We ran PET-OMAD-S (machine-learned potential) on half-Heusler PdScSb and found that its incompressibility is 101 GPa.
We ran MACE-MPA-0 (machine-learned potential) on TiSiO4 (space group P-3m1) and found that its incompressibility is 110 GPa.
We ran PET-OMat-S (machine-learned potential) on NiCo5Mn2 (space group P4/mmm, tetragonal) and found that its incompressibility is 115 GPa.
We ran PBE+D3(BJ) on NaCl-type ZnSe and found that its incompressibility is 80 GPa. As measured, ZnSe (zincblende, F-43m) has a bulk modulus of 62 GPa (ultrasonic).
When fcc Au is calculated with DFT-PBE, the incompressibility is 130 GPa. In the lab, it shows a bulk modulus of 167 GPa (fcc, ultrasonic).
We ran GFN1-xTB (tight binding) on Al5P2As3 (space group Imm2, orthorhombic) and found that its incompressibility is 68 GPa.
When Al4Ni2RhRu (space group R-3m, rhombohedral) is calculated with SevenNet-0 (machine-learned potential), the incompressibility is 180 GPa.
We ran DFT-PBEsol on In3P2Sb (space group P3m1, trigonal) and found that its incompressibility is 56 GPa.
When Fe2Ni (space group Fm-3m, cubic) is calculated with RPBE, the incompressibility is 138 GPa. When Fe2Ni (alloy, Fm-3m) is measured, the bulk modulus is 101.6 GPa (298 K, adiabatic).
We ran DFT-PBE on BiIn2GaO6 (space group R3) and found that its incompressibility is 130 GPa.
We ran MACE-MPA-0 (machine-learned potential) on SnSi2Ge3 (space group Cm, monoclinic) and found that its incompressibility is 63 GPa.
We ran PET-OMAD-S+D3(BJ) (machine-learned potential) on AlNaSi2N4 (space group I-4, tetragonal) and found that its incompressibility is 190 GPa.
When PdPtNi2 (space group Pmmm, orthorhombic) is calculated with EAM (force field), the incompressibility is 197 GPa.
When AlInAsSb (space group P3m1, trigonal) (at the lattice parameters of InAlPSb) is calculated with DFT-PBEsol, the incompressibility is 69 GPa.
When cubic ZnS is calculated with PET-MAD-S 1.6+D3(BJ) (machine-learned potential), the incompressibility is 78 GPa. Experimentally, it has a bulk modulus of 76.6 GPa (β).
When SnPb3SeTe3 (space group P4/mmm, tetragonal) is calculated with DFT-PBE, the incompressibility is 41 GPa.